DFT results

At the HSEsol level, the (001) surface of intermetallic Ba$_3$CaMg (Cmcm) (9.3-Å-thick slab) shows a DOS near E$_F$ (about ±0.2 eV) of 1.193 states/eV per atom.
At the PBEsol level, the (110) surface of intermetallic LiMoOsAl (F$\bar{4}$3m) (6.4-Å-thick slab) shows a DOS near E$_F$ (about ±0.2 eV) of 0.926 states/eV per atom.
At the r²SCAN level, cobalt monogermanide (R$\bar{3}$m) shows a compression modulus of 176 GPa.
According to BEEF-vdW, the (100) surface of TiV2Mn (Immm) (4.4 Å film) (remark: doubtful) has an electron work function of 3.85 eV.
According to r²SCAN, Tl$_\text{I}^{×}$ (next to 1 Fr and 5 Tl) in francium thallium iodide (FrTl$_3$I$_4$) (Cmmm) (supercell of 32 atoms) (remark: doubtful) has a maximum local spin moment of 0.541 Bohr magnetons.
At the PBEsol level, the (010) surface of Pt$_5$NiGeSi$_2$ (Amm2) (11.5-Å-thick slab) shows an electron work function of 5.25 eV.
At the WC level, Ag$_\text{Li}$ in alpha-lithium oxide (1/32 substitution) (remark: doubtful: it includes the strain energy of another functional's geometry) shows a substitution energy of 4.03 eV.
At the r²SCAN level, Hf$_\text{W}$ (site 1 of 2) in ordered W$_{1.5}$Mo$_{1.5}$Al (Pmm2) (1/12 substitution) shows a DOS near E$_F$ (about ±0.4 eV) of 0.377 states/eV per atom.
According to AM05, the (110) surface of intermetallic Fe$_6$PtPdNi$_2$ (P4mm) (5.6-Å-thick slab) (remark: doubtful: it includes the strain energy of another functional's geometry) has a surface formation energy of 2.67 J m⁻².
According to r²SCAN, Co$_\text{Mn}$ in strontium manganese nickel arsenide (SrMnNiAs$_2$) (I$\bar{4}$m2) (1/5 substitution) has a DOS near E$_F$ (about ±0.4 eV) of 0.537 states/eV per atom, a spin polarization near E$_F$ of 18.59 %, a total spin magnetic moment of the cell of 16.86 Bohr magnetons and a maximum local spin moment of 3.752 Bohr magnetons.
At the r²SCAN level, V$_\text{Mg}^{×}$ in MgCu4Sn-type MgLaNi$_4$ (supercell of 24 atoms) shows an avg. 1NN radial relaxation around the defect (+ outward, − inward) of 0.018 Å and a maximum change in position of a host atom of 0.355 Å.
At the PBEsol level, the (110) surface of intermetallic La$_3$Ag$_2$Zn (P4/mmm) (7.9-Å-thick slab) shows a surface formation energy of 0.92 J m⁻².
At the PBEsol level, the (110) surface of intermetallic CaY$_2$Pd (P4/mmm) (7.5-Å-thick slab) shows an electron work function of 2.98 eV.
According to HSE06, the (10-11) surface of hexagonal ZrO (P-62m) (5.2 Å film) has an electron work function of 3.08 eV.
At the HSE06 level, Ba2Sr3CaO6 (C2) shows a formation energy per atom of -2.73 eV/atom.
According to PBEsol+DMFT, the (010) surface of iron bismuth hafnium oxide (FeBi$_2$HfO$_6$) (P2$_1$/c) (6.0-Å-thick slab) has a largest persistent d-electron local moment in the paramagnet of 4.728 Bohr magnetons and a largest unscreened (instantaneous) d-shell local moment of 4.755 Bohr magnetons.
According to PBEsol, Pb$_\text{Si}$ (site 3 of 3) in β′-Mg$_9$Si$_5$ (1/10 substitution) has a DOS near E$_F$ (about ±0.4 eV) of 0.154 states/eV per atom.
At the HSE06 level, the (10$\bar{1}$0) surface of iridium boride (Ir$_2$B$_3$) (P6$_3$/mmc) (10.7-Å-thick slab) shows a calculated band gap of 0.00 eV.
According to BEEF-vdW, CsKSr2STe2 (Cm) has an electron effective mass of 0.29 m_0.
At the r²SCAN level, Bi$_\text{Si}$ (5-fold site) in barium palladium silicide (BaPdSi$_3$) (I4mm) (1/15 substitution) shows a lattice constant a of 4.480 Å, a unit-cell edge length c of 10.29 Å, a ⟨d⟩ from the doped site to its 5 NNs of 2.903 Å and a change in average atomic volume of 3.518 %.
According to PBEsol, Ga4Fe4N (I4/mmm) has a formation energy per atom of 0.09 eV/atom.
At the LDA level, BaCaPt2Ga2 (P-3m1) shows a DOS near E$_F$ (about ±0.4 eV) of 0.592 states/eV per atom.
As measured, TiCo2Al (Fm-3m) has an ordered moment of 0.35 μB (for Co). According to LDA (VWN), Heusler TiCo$_2$Al (Fm$\bar{3}$m) has a DOS near E$_F$ (about ±0.4 eV) of 0.774 states/eV per atom, a spin polarization near E$_F$ of 9.34 % and a maximum local spin moment of 0.224 Bohr magnetons.
According to PBEsol, intermetallic Zr$_2$CuZn$_6$ (P$\bar{3}$m1) has a lowest optical phonon frequency at Γ (imaginary shown as negative) of 89.10 cm⁻¹.